First-principles data

crystal, space group, case, method, remark, result, experiment
Hf3CN2, C2/m, C2/m order with 39% unlike pairs, AM05, doubtful: it includes the strain energy of another functional's geometry, formation energy -1.73 eV/atom, -
Lu2Ge2O5, P-3m1, at 6 GPa, BLYP, -, directional harmonic mean hole mass ⟨1/m_h*⟩⁻¹ 1.675 m₀, -
monoclinic W₆C₅, C2/m, -, PBEsol, -, cell volume per atom 10.8 Å³/atom, -
CrAsS4, -, "sheet, +1.5% biaxial strain in its plane", r²SCAN, not the ground state, "maximum site-projected spin moment 2.997 Bohr magnetons; E_strain 3.336 meV/atom; average in-plane stress σ_2D (+ tensile, − compressive) 1.069 N/m", -
NaSbO3, P4/mbm, -, MACE-MPA-0 (machine-learned potential), -, cell volume per atom 11.9 Å³/atom, NaSbO3 (R-3): volume 12.92 Å³/atom (diffraction)
cubic Laves phase ZrZn₂, -, "-3% uniaxial strain along [001], other dimensions held", optB88-vdW, -, computed electronic band gap 0.00 eV, "unstrained ZrZn2 (cubic Laves, MgCu2 type, Fd-3m): band gap 0 eV (a metal, no gap)"
SnAs2S2Te2, I-4m2, -, LDA, -, mean density of states in a window of roughly ±0.2 eV centred on E_F 0.579 states/eV per atom, -
trigonal InGaAl₄N₆, P3m1, at 7.5 GPa, PET-OMat-S (machine-learned potential), -, cell volume per atom 11.2 Å³/atom, -